First-principles data

trigonal Zr₃NbGa₂C₂ (space group P3̄m1), P-3m1 order with 17% unlike pairs by GGA-PBEsol => formation energy per atom -0.76 eV per atom
orthorhombic Cr₆FeCoB₄ (space group Amm2), +1.6% biaxial strain in the (001) plane by N12 => electronic density of states near the Fermi level (within about 0.4 eV) 0.837 states/eV per atom
C2H8CdI2N4S2 (space group P21/c) by HSE06+D3 => calculated minimum direct band gap 4.416 eV [measured: optical gap 3.83 eV (ultraviolet cut-off of the transmission spectrum)]
monoclinic C₆H₄BCl₃N₂Se (space group C2/m) by r2SCAN+D3(BJ)+SOC => volume per atom 14.2 Å³/atom [measured: volume 14.43 Å³/atom (296 K, diffraction)]
tetragonal Ba₂Zn₇Cd (space group P4̄m2) by r²SCAN => volume per atom 22.8 Å³/atom
hexagonal Mg₂CoAl (space group P6₃/mmc) by GGA-PBEsol => incompressibility 77 GPa
Hf3ZrO8 (space group Cmmm) by r²SCAN (remark: doubtful) => reciprocal of the direction-averaged inverse hole effective mass 0.771 m_0
Ca2PdAu3In2 (space group P3m1), at 1 GPa by PBEsol+SOC => electronic density of states near the Fermi level (within about 0.2 eV) 0.475 states/eV per atom
trigonal Al₃B₅N₅As₃ (space group P3m1) by r2SCAN+rVV10 => formation energy per atom -0.16 eV per atom
Zr3Ti3CN2 (space group P31m) by BEEF-vdW (remark: doubtful: it includes the strain energy of another functional's geometry) => formation energy per atom -0.95 eV per atom
Ta3Ru3Cu4 (space group P3m1) by MACE-MPA-0 (machine-learned potential) => lowest ω_opt(Γ) (< 0 if imaginary) 25.04 cm-1
tetragonal Zr₄FeIr₃ (space group I4/mmm) by r²SCAN => incompressibility 181 GPa
Cu2ZrTe3 (space group P21/m) by r²SCAN (remark: doubtful: it includes the strain energy of another functional's geometry) => formation energy per atom -0.60 eV per atom
rhombohedral TiVO₃ (space group R3c) by LDA (remark: not the ground state) => magnetic moment 0.37 μB per atom
monoclinic FeZn₁₃ (space group C2/m), +1.2% biaxial strain in the (001) plane by HSE => calculated bandgap energy 0.00 eV
orthorhombic In₃GaSn₄ (space group Cmmm) by AM05 (remark: doubtful: it includes the strain energy of another functional's geometry) => formation energy per atom 0.01 eV per atom